formula  symmetry  case  functional  V/N [Å^3/atom]  expt.
hexagonal ordered Ta₀.₅Nb₀.₅C  P-6m2  at 20 GPa  MS0  10.5  -
trigonal Cu₂LaSi₂Y  P-3m1  -  optB86b-vdW+U  19.7  -
hexagonal AsNb₆Sn₂  P-62m  -  PET-MAD-S 1.6 (machine-learned potential)  18.7  -
cubic GeMn₃  Pm-3m  -  DFT (PBEsol)  11.6  -
orthorhombic Au₂Cs₂HfSe₄  C222  -  DFT-LDA  28.4  -
cubic Se  Pm-3m  -  DFT-LDA  21.4  Se (P21/c): volume 29.25 Å³/atom (150 K, diffraction)
cubic Co₁₅Mn  Pm-3m  -  SevenNet-l3i5 (machine-learned potential)  11.2  -
MoCoGe  Pnma  at 6 GPa  r2SCAN meta-GGA  12.9  -
cubic antiperovskite Ca₃GeO  -  +2% equibiaxial strain in (001)  DFT (PBEsol)  21.1  unstrained Ca3GeO (Pm-3m): volume 21.14 Å³/atom (diffraction)
tetragonal B₂In₃Sb₅  I-4m2  -  PET-OMat-S (machine-learned potential)  28.3  -
triclinic ordered AgGaS₀.₅Se₁.₅  P1  P1-type order, 67% pairs of dissimilar atoms  DFT (PBEsol)  23.4  -
rhombohedral InPd₆  R-3  -  GFN1-xTB (tight binding)  16.1  -
hexagonal AgAl₂LiO₄  P-6m2  -  r2SCAN+D4  10.3  -
SrHfSb2O8  P-3m1  -  MACE-MPA-0 (machine-learned potential)  17.3  -
Ca3CuN2O  P4/mmm  +1% uniaxial strain along [001]  DFT (PBEsol)  14.6  -
trigonal NbPtS₆Sn  P3m1  -  rev-vdW-DF2  20.3  -
B2 MgLa  Pm-3m  -  DFT (PBEsol)  29.9  volume 31.29 Å³/atom (diffraction)
trigonal NbSe₅Te₃W₃  P3m1  -  r2SCAN+D3(BJ)  22.6  -
triclinic C₈H₁₂N₄  P-1  -  r2SCAN+rVV10  9.2  volume 9.86 Å³/atom (183 K, diffraction)
Ni5InP  P4/mmm  -  DFT-LDA  11.7  -
monoclinic Al₄GaInN₁₂Sc₆  Cm  -  r2SCAN meta-GGA  12.9  -
NaPtO6I  P312  -  TM  13.0  -
YScSe  P4/nmm  +1.6% biaxial strain in the (001) plane  DFT (PBEsol)  21.5  -
B2 CoGa  Pm-3m  at 20 GPa  vdW-DF3-opt2  10.6  CoGa (Pm-3m) at ambient pressure: volume 11.92 Å³/atom (diffraction)
orthorhombic Al₂PdPtY₄  Pmm2  -  DFT (PBEsol)  22.7  -
orthorhombic BiO₂SbSe  Cmmm  -1.5% equibiaxial strain in (001)  DFT (PBEsol)  17.0  -
hexagonal Pt₂SbY  P6₃/mmc  -  MS0  19.9  -
monoclinic AsF₆NS₂  C2/m  at 2 GPa  HSE06+D3  14.8  -
GeO2  C2/m  +0.5% uniaxial strain along [001]  HSE06 hybrid DFT  21.9  unstrained GeO2 (P42/mnm): volume 9.20 Å³/atom (diffraction)
TiSn2S3Se3  R3  -  rev-vdW-DF2  23.7  -
triclinic ordered Zn₀.₄Cd₀.₆Se₀.₁S₀.₁Te₀.₈  P1  +1% equibiaxial strain in (001)  DFT (PBEsol)  30.2  -
tetragonal TaW₅  P4/mmm  -2% equibiaxial strain in (001)  EAM (force field)  15.8  -